PBE+U gives trigonal lanthanum iron zirconium oxide (La3Fe5ZrO14) (space group P321) a volume of 13.9 Å³/atom.
PET-MAD-S 1.6 (machine-learned potential) gives monoclinic In4AlGaAs2Sb4 (space group Cm) (-0.5% biaxial strain in the (010) plane) a volume of 30.4 Å³/atom.
DFT-LDA predicts that hexagonal stannic oxide (SnO2) (space group P6222) has a volume of 22.2 Å³/atom. As measured, SnO2 (P42/mnm) has a volume of 11.97 Å³/atom (diffraction).
GGA-PBEsol predicts that orthorhombic intermetallic Zr2CoNiIn (space group Cmmm) (+1.5% biaxial strain in the (001) plane) has a volume of 16.8 Å³/atom.
LAK predicts that cubic lead titanium bismuth oxide (Pb2TiBiO6) (space group Fm-3m) (at 4 GPa) has a volume of 14.1 Å³/atom.
DFT-LDA predicts that BiAlO3 (space group R3m) (+2.4% biaxial strain in the (0001) plane) has a volume of 11.1 Å³/atom.
PBE+D3(BJ) predicts that AlVTe4 (space group P-6m2) has a volume of 25.0 Å³/atom.
r2SCAN+D3(BJ)-ATM predicts that trigonal cadmium copper oxide (CdCu3O4) (space group P3m1) (remark: doubtful) has a volume of 12.3 Å³/atom.
PET-OMat-S (machine-learned potential) gives Zn3P2O8 (space group C2/c) (+2.4% uniaxial strain along [010]) a volume of 13.8 Å³/atom. Experimentally, unstrained Zn3P2O8 (C2/c) has a volume of 12.80 Å³/atom (diffraction).
PBE+D3(BJ) gives monoclinic antimony(III) sulfide (Sb2S3) (space group C2/c) (at 2 GPa) a volume of 22.2 Å³/atom. Experiment gives Sb2S3 (Pnma) at ambient pressure a volume of 24.25 Å³/atom (diffraction).
GGA-PBE predicts that monoclinic GeSi2N4 (space group Pm) has a volume of 11.3 Å³/atom.
Tersoff (force field) gives hexagonal gallium(III) nitride (at 2.5 GPa) a volume of 11.2 Å³/atom. In experiments on GaN (P63mc) at ambient pressure, the volume is 11.52 Å³/atom (diffraction).
DFT-LDA predicts that monoclinic SnGe2Se3 (space group C2/m) has a volume of 22.6 Å³/atom.
Tersoff (force field) predicts that orthorhombic ordered Ge0.8Si0.2 (space group Imma) (-1.5% biaxial strain in the (001) plane) has a volume of 21.7 Å³/atom.
CHGNet 0.3.0+D3(BJ) (machine-learned potential) predicts that Hf2TiVO8 (space group Cm) has a volume of 13.2 Å³/atom.
GGA-PBEsol gives SnSiGe2 (space group R3m) a volume of 24.8 Å³/atom.